DFT results

We ran r2SCAN on a (010)-oriented surface of Ba12Zn11PdZr2S28 (space group Fmm2, no. 42) and found that its surface energy is 0.57 J/m².
When Dy11Y5O24 (space group P1, no. 1) is calculated with HSE06 (remark: 4f levels left out), the calculated least direct gap is 5.56 eV.
When Sc2PdAu (space group Fm-3m) is calculated with r2SCAN, the mean energy of a set of vacancies is 1.10 eV.
We ran r2SCAN+rVV10 on Y2HgTe4 (space group Fd-3m, no. 227) and found that its volume is 35.2 Å³ per atom.
When CuPSe2 (space group P21/c, no. 14) is calculated with a fit to the RPA's screening (on r2SCAN's bands), the inverse range of the screening is 1.23 Å⁻¹.
We ran r2SCAN on half-Heusler MgNiSb and found that its volume is 18.3 Å³ per atom.
When Na2CuZnAl3Si2 (space group Imm2) is calculated with r2SCAN, the bulk modulus is 53 GPa.
We ran r2SCAN+rVV10 on AgCuGaAlS4 (space group I-4) and found that its net moment is 0.00 μB per atom.
We ran HSE06 on ZrCuSiAs-type LaZnAsO (space group P4/nmm) and found that its calculated least direct gap is 1.35 eV, its calculated band gap with spin-orbit coupling is 1.24 eV, its density is 6.41 g/cm³ and its energy above competing phases is -119 meV/atom. Experiment gives it a band gap of 1.5 eV (tetragonal ZrCuSiAs-type, quoted from earlier work).
When BaYGaTaN3 (space group P21/m, no. 11) is calculated with r2SCAN, the density is 6.94 g/cm³, the energy above competing phases is 29 meV/atom, the cohesive energy is 5.82 eV/atom and the states at Fermi level is 0.11 per eV per atom.
When a (21-34)-oriented surface of La3ErO6 (space group R-3, no. 148) is calculated with r2SCAN (remark: 4f levels left out), the ionization potential is 4.26 eV.
We ran r2SCAN on a (0001)-oriented surface of CsTh2P3 (space group P-3m1, no. 164) (remark: may be polar) and found that its surface energy is 0.85 J/m².